Simulation summary

compound & symmetry & system & theory & remark & result & experiment \\
\hline
CaAg₂Se₂ & P3̄m1 & (112̄0) facet, 8.6 Å film & r²SCAN & - & ionisation energy 4.9 eV & - \\
TiMoAlN & P3̄m1 & neutral Ti_Mo center, 32-atom cell & GGA-PBEsol & - & density of states N(E) averaged over approximately E_F ± 0.4 eV 0.504 states/eV per atom & - \\
Ga3N2P & P3m1 & (11-20) surface, 8.5 Å film & r²SCAN & - & CBM depth below vacuum 4.3 eV & - \\
HfZrAl & P6₃/mmc & - & PET-OMAD-S (machine-learned potential) & - & average volume per atom 20 Å³ per atom & - \\
Li₂CaY₃S₆ & C2/m & - & r²SCAN & - & average distance from Ca to its 6 nearest neighbors 2.789 Å; average distance from Li to its 6 nearest neighbors 2.758 Å & - \\
CaPdCuZn & R3m & (112̄0) facet, 6.4 Å film & r2SCAN+D3(BJ) & - & work function Φ 3.9 eV & - \\
epsilon-InSe & P-6m2 & sheet, 3 layers & PBEsol+D3 & - & CBM depth below vacuum 4.7 eV & InSe (layered, R3m): electron affinity 4.45 eV (few layers) \\
TiSiO4 & P63mc & - & SevenNet-l3i5+D3(BJ) (machine-learned potential) & - & heat of formation -2.8 eV/atom & - \\
LaPtAs & - & (110)-oriented film, about 7 Å thick (on the ordered crystal's own axes), with Gd for the outermost La & r²SCAN & - & work function Φ 4.0 eV & - \\
ordered NbWS₂.₅Se₁.₅ & Pm & Te_Se center (site 1 of 3), 1 in 6 & HSE06+D3(BJ) & doubtful: the cell isn't fully relaxed & substitution energy E_sub 0.9 eV & - \\
HfZrTi2N4 & R-3m & (11-20) surface, 7.8 Å film & GGA-PBEsol & - & work function Φ 3.0 eV & - \\
ordered WS₀.₂₅Te₁.₇₅ & Pm & neutral Wᵢ center, 24-atom cell, from the pure elements & MACE-MPA-0 (machine-learned potential) & doubtful: it includes the strain energy of another functional's geometry & formation enthalpy 3.7 eV & - \\